Computed values

formula	space group	case	theory	result	experimental value
In4GaAlP6	Pm	+1.5% uniaxial strain along [100]	PBE	length of lattice vector a 7.220 angstrom; b-axis lattice constant 4.082 angstrom; lattice constant c 10.03 angstrom; mass per unit volume 4.168 g/cm³; ⟨dNN⟩ 2.472 angstrom; minimum first-shell distance around P 2.398 angstrom	-
spinel CdCr2Se4	Fd-3m	-2% uniaxial strain along [111]	PBE	length of lattice vector a 10.84 angstrom; mass per unit volume 5.557 g/cm³; ⟨dNN⟩ 2.561 angstrom; minimum first-shell distance around Se 2.546 angstrom; maximum first-shell bond length around selenium 2.642 angstrom; average lateral strain 0.590 %	unstrained CdCr2Se4 (Fd-3m): a = 10.733 Å (single crystal, single-crystal X-ray diffraction); unstrained CdCr2Se4 (spinel, Fd-3m): density 5.68 g/cm³
Sc2InGaO6	Cm	+1.5% uniaxial strain along [010]	PBE	length of lattice vector a 11.47 angstrom; b-axis lattice constant 3.265 angstrom; lattice constant c 7.106 angstrom; mass per unit volume 4.829 g/cm³; ⟨dNN⟩ 1.991 angstrom; minimum first-shell distance around In 2.045 angstrom	-
Fe2Zn4GeSi	P-3m1	-	PBE	length of lattice vector a 4.050 angstrom; lattice constant c 16.55 angstrom	-
Mg6Sb3As	R-3m	-	r2SCAN	length of lattice vector a 9.061 angstrom; lattice constant c 11.57 angstrom; mass per unit volume 3.549 g/cm³; ⟨dNN⟩ 2.735 angstrom; minimum first-shell distance around As 2.693 angstrom; maximum first-shell bond length around arsenic 2.693 angstrom	-
In2PSb	P3m1	-0.5% biaxial strain in the (0001) plane	LDA	length of lattice vector a 4.308 angstrom; lattice constant c 7.181 angstrom; mass per unit volume 5.501 g/cm³; ⟨dNN⟩ 2.595 angstrom; minimum first-shell distance around Sb 2.723 angstrom; maximum first-shell bond length around antimony 2.795 angstrom	-
maldonite (Au2Bi)	-	-	PBE	length of lattice vector a 8.085 angstrom; mass per unit volume 15.15 g/cm³; ⟨dNN⟩ 3.023 angstrom	a = 7.958 Å, density 15.46 g/cm³ (maldonite, synthetic)
TaAs	I41md	-0.5% biaxial strain in the (001) plane	PBEsol	length of lattice vector a 3.415 angstrom; lattice constant c 11.67 angstrom; mass per unit volume 12.49 g/cm³; ⟨dNN⟩ 2.594 angstrom; minimum first-shell distance around As 2.594 angstrom; maximum first-shell bond length around arsenic 2.600 angstrom	unstrained TaAs (I41md): a = 3.431, c = 11.625 Å